Computed values

[DFT (PBEsol)] Al₄PAsSb₂ (010) (space group Cm), 10.4 Å thick: ionization potential = 5.00 eV
[EAM (force field)] W5Mo2 (space group C2/m): Hill shear modulus = 147.9 GPa, E_VRH = 380.0 GPa, ν_VRH = 0.285, longitudinal wave speed cL in a polycrystal = 5.441 km s⁻¹, transverse elastic wave velocity in the polycrystal = 2.985 km s⁻¹, ΘD (elastic) = 394.2 K
[WC] Au₂CuSn₃ (space group P3̄1m), substitutional Ga on the Au site (Ga_Au) (site 1 of 3), with 25% gallium: DOS near EF (about ±0.4 eV) = 0.393 states/eV per atom
[r2SCAN meta-GGA] Al2Si2O7 (space group C2/c), (001) surface, 8.8 Å film: ionization potential = 6.98 eV
[DFT (PBEsol)] Ca₂AgZn (space group Amm2): bulk modulus B0 = 37 GPa
[DFT (PBEsol)] BaSrNb6O12 (space group R3m): atomic volume = 11.9 Å³ per atom
[r2SCAN+D3(BJ)] NbW₂MoS₈ (space group P3m1), neutral S vacancy (V_S) (site 7 of 8), pure-element reservoirs, 36-atom supercell: formation energy = 3.42 eV
[SevenNet-0 (machine-learned potential)] SrPbHf2Si6O18 (space group P312): Hill shear modulus = 46.56 GPa, E_VRH = 120.8 GPa, highest Γ-point phonon frequency of the simulation cell = 1049 1/cm, enthalpy of mixing ΔH_mix from the P6̄c2 end members PbHfSi₃O₉ and SrHfSi₃O₉ = -0.195 meV/atom, ν_VRH = 0.297, longitudinal wave speed cL in a polycrystal = 5.864 km s⁻¹
[MACE-MPA-0+D3(BJ) (machine-learned potential)] Al₂TeSe (space group P6̄m2): atomic volume = 27.3 Å³ per atom
[DFT (PBE)] CrB-type YGe (010) (space group Cmcm), 10.8 Å thick: average nearest-neighbor distance ⟨dNN⟩ = 2.856 Å, film thickness t from the outermost nuclear positions = 8.159 Å, closest atom–atom distance = 2.752 Å
[r2SCAN meta-GGA] MnP-type CrP (remark: doubtful: it includes the strain energy of another functional's geometry): E_f = -0.41 eV per atom [experiment: formation enthalpy -124 kJ/mol (give or take 0.044, at 298 K, by chemical transport)]
[MACE-MPA-0+D3(BJ) (machine-learned potential)] CdMg₃O₄ (space group Amm2): E_f = -2.36 eV per atom